DFT results

* Ge2Sn (space group P-3m1, #164): optB86b-vdW V/N 27.3 Å³ per atom
* mercuric sulfate (space group F-43m, #216): r2SCAN+rVV10 V/N 24.8 Å³ per atom; vs measured: HgSO4 (Pmn21): volume 12.59 Å³/atom (diffraction)
* InGe (space group I-4m2, #119): PBEsol+SOC V/N 22.1 Å³ per atom
* H4MgZnO4 (space group C2/m, #12): r2SCAN+D3(BJ) V/N 7.9 Å³ per atom
* KNa4AgSb2 (space group R-3m, #166): SevenNet-0+D3(BJ) (machine-learned potential) V/N 27.5 Å³ per atom
* BiAlO3 (space group P6_3/mmc, #194): PBEsol V/N 12.8 Å³ per atom
* Eu2Ni2In (space group P4/mbm): PBE+U V/N 22.9 Å³ per atom
* CuPt (space group P4/mmm, #123), external pressure of 1.5 GPa: CHGNet 0.3.0 (machine-learned potential) V/N 13.8 Å³ per atom
* FeTi2S4 (space group C2/m, #12): LDA V/N 14.3 Å³ per atom
* AlBNP (space group P3m1, #156): rev-vdW-DF2 V/N 13.1 Å³ per atom
* beta-Fe2PO5, uniaxial strain ε = +1.6% along [001]: MACE-MPA-0 (machine-learned potential) V/N 11.7 Å³ per atom; vs measured: unstrained Fe2PO5 (I41/amd): volume 11.13 Å³/atom (17 K, diffraction)
* InBSb2 (space group P3m1, #156), external pressure of 4.5 GPa: PBE V/N 24.4 Å³ per atom